Computed values

Crystal, Space group, System, observed, Method, Remark, Result
Hg2Rb(100), "Imma, No. 74", film 5.3 angstroms in thickness, -, PBE, -, density of states within about 0.2 eV of the Fermi level 0.394 states/eV per atom
nickeline (NiAs), P63/mmc, "(11-20) surface, 9.1 Å film", -, r2SCAN, -, surface energy 1.02 J/m²
Cd2SeTe, P3m1, "(11-20) surface, 4.5 Å film", -, PBE, -, surface energy 0.16 J/m²
Ga3P2As(100), "I-4m2, No. 119", film 7.8 angstroms in thickness, -, PBEsol, -, surface energy 0.80 J/m²
SnZnMgO4, "Imma, No. 74", -, -, PBE, -, energy of formation -1.81 eV per atom
In2Ga2AlP5, Cm, "neutral Ga-on-P antisite (next to 2 Al, 1 Ga and 1 In), 30-atom cell", -, LDA, -, largest spin moment on one atom 0.000 μB
Hf3S4Se2, -, nanosheet, -, HSE06@PBE, -, electron affinity 4.62 eV
fcc Au(111), -, film 9.3 angstroms in thickness, work function = 5.31 eV ((111) face), PBE+SOC, -, work function 5.07 eV
BiSb3S3Te3, "Cm, No. 8", -, -, PET-MAD-S 1.6+D3(BJ) (machine-learned potential), -, lowest optical phonon at the zone centre (negative if imaginary) 22.31 cm⁻¹
β-GaS, P63/mmc, "sheet, 1 layer", GaS (P63/mmc): ionisation energy = 6.5 eV (ultraviolet photoemission in ultrahigh vacuum), HSE06@PBE, -, ionization potential 6.82 eV
AlIn5N6, "P3m1, No. 156", "sulfur atom occupying a nitrogen lattice site (S_N) (site 4 of 6), on 1 of 24 sublattice sites", -, MACE-MPA-0 (machine-learned potential), -, substitution energy 0.20 eV
Mg6O4SeS, "P-3m1, No. 164", "bromine atom occupying a sulfur lattice site (Br_S), on 1 of 4 sublattice sites", -, LDA, -, density of states within about 0.4 eV of the Fermi level 0.053 states/eV per atom
ordered Sc0.5Ga0.5N(11-20), "P3m1, No. 156", film 8.5 angstroms in thickness, -, PBEsol, doubtful: it includes the strain energy of another functional's geometry, surface energy 1.50 J/m²
gamma-MoC, P-6m2, "(11-20) surface, 8.7 Å film", MoC (phase not stated): work function = 3.8 eV, PBE, -, work function 4.24 eV
NbAlMg2O6, "R3, No. 146", "germanium atom occupying an aluminum lattice site (Ge_Al), on 1 of 4 sublattice sites", -, PBE, doubtful: it includes the strain energy of another functional's geometry, substitution energy 5.20 eV
InAl2P3, Cmc21, "(100) surface, 17.9 Å film", -, PBE+D3(BJ), -, computed smallest direct gap 2.062 eV
Mo2W2Nb(010), "Fmm2, No. 42", film 6.7 angstroms in thickness, -, AM05, -, density of states within about 0.2 eV of the Fermi level 0.993 states/eV per atom
orthorhombic Ni3Sb(100), -, film 8.4 angstroms in thickness, -, PBEsol, -, density of states within about 0.2 eV of the Fermi level 0.922 states/eV per atom
ordered Mg0.5Zn0.5O, "P3m1, No. 156", "neutral oxygen monovacancy (V_O) (next to 1 Mg and 3 Zn), in-plane strain: +1.5% biaxial, plane: (0001), cell size: 36 atoms, μi = μi(pure element)", -, SevenNet-l3i5 (machine-learned potential), -, defect formation energy 4.58 eV
Al3Ni2Co(110), "P4/mmm, No. 123", film 4.0 angstroms in thickness, -, LDA, -, work function 4.78 eV
InSn, Pm-3m, -, -, r2SCAN, -, volume 26.7 Å³ per atom
NbW2MoSe8, P3m1, "Sb substituting for W (site 2 of 2), 1 in 8", -, PET-MAD-S 1.6 (machine-learned potential), doubtful: it includes the strain energy of another functional's geometry, substitution energy 3.99 eV
Ba2Pd4Bi3As, I4mm, -, -, PBEsol, doubtful: the cell and its end members may not have kept one structure, energy of mixing from BaPd2As2 and BaPd2Bi2 in the P4/mmm structure 18.33 meV/atom
Bi2Ru2O7, I41/amd, "neutral H interstitial, 44-atom cell, from the pure elements", -, MACE-MPA-0+D3(BJ) (machine-learned potential), -, defect formation energy -0.13 eV